Computed values

Within evGW0@PBEsol, Li₂SiS₃ in Cmc2₁, orthorhombic is found to have a calculated energy gap of 4.96 eV.

chalcopyrite AgGaS2 in I-42d (-3% biaxial strain in the (110) plane) was studied in DD-r2SCANH, where its calculated energy gap equals 2.70 eV. Experimentally, unstrained AgGaS2 (I-42d) has a band gap of 2.56 eV.

CrIr3 in Pm-3m (+1.5% biaxial strain in the (110) plane) was studied in DFT (LDA), where its calculated energy gap equals 0.00 eV.

ScBi₃Se₄Te₂ in Cm, monoclinic was studied in mTASK, where its calculated energy gap equals 1.50 eV.

Within DFT (LDA), uzonite (As₄S₅) (pressure: 2 GPa) is found to have a calculated energy gap of 1.32 eV.

W₃MoS₇O in Pm, monoclinic was studied in MN15, where its calculated energy gap equals 2.53 eV.

TiSe2 in P21/m was studied in HISS (remark: doubtful), where its calculated energy gap equals 0.77 eV. In the lab, TiSe2 (1T, normal state (1x1x1), P-3m1) shows a band gap of 0.08 eV (300 K, ARPES).

Within DFT (LDA), Ta₃RuN₄ in P3̄m1, trigonal is found to have a calculated energy gap of 0.00 eV.